DFT results

TaV3O8 (Amm2) | MACE-MPA-0 (machine-learned potential) | G_H 38.03 GPa | Young's modulus E in the Hill approximation 98.15 GPa | VRH Poisson's ratio 0.290 | polycrystalline longitudinal sound velocity 5.146 km s⁻¹ | shear sound speed (polycrystalline) 2.797 km s⁻¹ | θ_D^el 393.6 K
hexagonal La2O3 | PBE | bulk modulus B_0 114 GPa; vs experiment: bulk modulus 113 GPa (powder, high-pressure equation of state)
SnSiSe4 (P2) | PBE+D3(BJ) | formation energy from the elements -0.25 eV per atom
LaPbAlNbO6 (F-43m) | r2SCAN | cell parameter a 7.848 Å | mass density 7.721 g/cm^3 | avg. NN distance r_NN 2.088 Å | shortest center-to-vertex distance in the Al coordination polyhedron 1.900 Å | longest center-to-vertex distance in the Al coordination polyhedron 1.900 Å
Sc2Ni2Sn (P4/mbm), -0.75% uniaxial strain along [001] | LDA | mean density of states in a window of roughly ±0.2 eV centred on E_F 0.677 states/eV per atom
NiO (Fm-3m), +1.6% biaxial strain in the (110) plane | LDA (remark: not the ground state) | computed band gap E_g 0.00 eV; vs experiment: unstrained NiO (rock-salt, Fm-3m): band gap 4.0 eV (approximate, gap for the d states)
Ba2PbWO6 (I4/m) | PBEsol | electron effective mass m* 0.66 m_e
SrSnI2 (P-3m1) | SevenNet-l3i5 (machine-learned potential) (remark: without LO-TO splitting) | highest optical phonon frequency at Γ 148 cm^-1